Calculated properties

Q: What does PET-OMat-S (machine-learned potential) give for Hf2Cd (I4/mmm, no. 139)?
A: The volume is 22.1 Å³/atom.

Q: What does SevenNet-0 (machine-learned potential) give for beta-Mg2P2O7 (C2/m, no. 12)?
A: The volume is 11.0 Å³/atom.
Experiment gives it a volume of 10.69 Å³/atom (diffraction).

Task: estimate the rigid-ion Morse (force field) result for Sn2GeSiO8 (Cmm2, no. 35) (-1.2% biaxial strain in the (010) plane).
Answer: volume 10.2 Å³/atom

Task: estimate the DFT-PBEsol result for BaSrHfZrO6 (F-43m, no. 216).
Answer: volume 14.2 Å³/atom

Task: estimate the PET-MAD-S 1.6 (machine-learned potential) result for body-centered cubic Li (started as bcc).
Answer: volume 21.4 Å³/atom
Measurements on it find a volume of 21.05 Å³/atom (20 K, diffraction).

Q: What does MACE-MPA-0 (machine-learned potential) give for CuScCl4 (Cmmm, no. 65) (at 6 GPa)?
A: The volume is 20.5 Å³/atom.

Task: estimate the MEAM (force field) result for Fe2CoNi2 (I4mm, no. 107) (-1.2% uniaxial strain along [001]).
Answer: volume 11.3 Å³/atom

Q: What does DFT (LDA) give for TaC (P-62m, no. 189)?
A: The volume is 11.7 Å³/atom.
In experiments on TaC (Fm-3m), the volume is 11.04 Å³/atom (diffraction).

Task: estimate the MACE-MPA-0+D3(BJ) (machine-learned potential) result for trigonal Te (remark: doubtful: it relaxed to a cell whose proportions differ from the given one's by over 8%).
Answer: volume 30.8 Å³/atom
Experimentally, it has a volume of 33.77 Å³/atom (diffraction).

Task: estimate the DFT (LDA) result for SiSn (P6_3mc, no. 186) (started as P63mc (form 1)).
Answer: volume 25.8 Å³/atom

Task: estimate the DFT-PBEsol result for TiSiGe (C2/m, no. 12).
Answer: volume 14.8 Å³/atom

Task: estimate the GFN1-xTB (tight binding) result for GeSi2 (C2/m, no. 12) (+2.4% uniaxial strain along [100]).
Answer: volume 23.0 Å³/atom